[hybrid DFT (HSE06)] triclinic Tl2Se2O7 (P1, no. 1): calculated smallest direct gap = 4.41 eV, calculated Eg (with SOC) = 4.26 eV
[hybrid DFT (HSE06)] icosahedral boron arsenide (B6As): calculated smallest direct gap = 3.58 eV; vs measured: B6As (R-3m): smallest direct gap = 3.46 eV (film, room-temperature spectroscopic ellipsometry)
[hybrid DFT (HSE06)] hexagonal La3CuS5 (P63cm, no. 185): calculated smallest direct gap = 2.59 eV, calculated Eg (with SOC) = 2.46 eV
[hybrid DFT (HSE06)] MnWN2 (P63/mmc): calculated smallest direct gap = 1.69 eV
[hybrid DFT (HSE06)] monoclinic CaIrO4 (C2/c, no. 15): calculated smallest direct gap = 1.38 eV
[hybrid DFT (HSE06)] monoclinic TiTcO4 (C2/m, no. 12): calculated smallest direct gap = 2.18 eV
[hybrid DFT (HSE06)] trigonal ordered Sr1.5Ca1.5Al2TeO9 (P321, no. 150): calculated smallest direct gap = 3.85 eV, calculated Eg (with SOC) = 3.80 eV
[r2SCAN+rVV10] monoclinic NiAs2S4 (C2/m, no. 12): calculated smallest direct gap = 0.57 eV
[DFT (r2SCAN)] Al3NbO6 (P21/c): calculated smallest direct gap = 2.10 eV
[r2SCAN+U+rVV10] Bi2Ni2O5 (P2): calculated smallest direct gap = 1.73 eV
[hybrid DFT (HSE06)] tetragonal BaCuRuO5 (P42/mmc, no. 131): calculated smallest direct gap = 2.26 eV
[r2SCAN+U+rVV10] triclinic FeSnSe2O6 (P1, no. 1): calculated smallest direct gap = 1.64 eV
[DFT (r2SCAN)] triclinic AlVO4 (P-1, no. 2): calculated smallest direct gap = 2.42 eV
[r2SCAN+rVV10] trigonal Sc3InSe6 (P3m1, no. 156): calculated smallest direct gap = 1.37 eV
[hybrid DFT (HSE06)] hexagonal Mg19SiN10S2 (P63/mmc, no. 194): calculated smallest direct gap = 1.54 eV
[hybrid DFT (HSE06)] orthorhombic YScO3 (Ibca, no. 73): calculated smallest direct gap = 5.64 eV
[hybrid DFT (HSE06)] orthorhombic Cs4MgTl4Sn8 (Immm, no. 71): calculated smallest direct gap = 1.39 eV, calculated Eg (with SOC) = 1.24 eV
[r2SCAN+rVV10] BiPtGaSe4 (Pnma), no spin: calculated smallest direct gap = 1.06 eV
[r2SCAN+rVV10] monoclinic ScSb3S6 (P21/m, no. 11): calculated smallest direct gap = 1.59 eV
[hybrid DFT (HSE06)] Na3AgPdPtSe4 (Pmn21): calculated smallest direct gap = 1.68 eV
[hybrid DFT (HSE06)] rhombohedral AlMoO3 (R-3, no. 148): calculated smallest direct gap = 2.89 eV
[hybrid DFT (HSE06)] orthorhombic Ba2Mn2O5 (Ama2, no. 40): calculated smallest direct gap = 3.13 eV, calculated Eg (with SOC) = 3.12 eV
[hybrid DFT (HSE06)] cubic ordered Mg0.75Cd0.25S (P-43m, no. 215): calculated smallest direct gap = 3.77 eV
[r2SCAN+rVV10] triclinic FeScGeSe5 (P-1, no. 2): calculated smallest direct gap = 0.79 eV
[hybrid DFT (HSE06)] monoclinic K2Mg2TeO6 (C2/m, no. 12): calculated smallest direct gap = 5.27 eV, calculated Eg (with SOC) = 4.96 eV
[hybrid DFT (HSE06)] rhombohedral TiVO3 (R3c, no. 161): calculated smallest direct gap = 1.84 eV, crystal density = 4.74 g/cm³, formation energy ΔEcp relative to the most competing phases = 21 meV/atom
[DFT (r2SCAN)] hexagonal WO3 (P63, no. 173): calculated smallest direct gap = 2.36 eV, calculated Eg (with SOC) = 2.26 eV; vs measured: WO3 (P21/c): smallest direct gap = 3.5 eV (direct optical gap, photoelectrochemical), band gap = 2.8 eV (approximate)
[hybrid DFT (HSE06)] monoclinic InRhO2(OH)2 (Pm, no. 6): calculated smallest direct gap = 3.48 eV, calculated Eg (with SOC) = 3.19 eV
[hybrid DFT (HSE06)] tetragonal LaMnAsTe (I-4m2, no. 119): calculated smallest direct gap = 0.65 eV, calculated Eg (with SOC) = 0.33 eV
[DFT (r2SCAN)] triclinic Sc2ZrO5 (P-1, no. 2), spin-unpolarized: calculated smallest direct gap = 4.38 eV
[hybrid DFT (HSE06)] monoclinic La4Y2O9 (C2/m, no. 12): calculated smallest direct gap = 5.19 eV, calculated Eg (with SOC) = 4.95 eV
[r2SCAN+U] orthorhombic VOF (Pnma, no. 62): calculated smallest direct gap = 1.66 eV